CrB6H16 (P-1): theory against experiment

Volume. Calculations give 8.05 Å³/atom with r2SCAN+rVV10. Measurements give 8.69 Å³/atom (193 K, diffraction).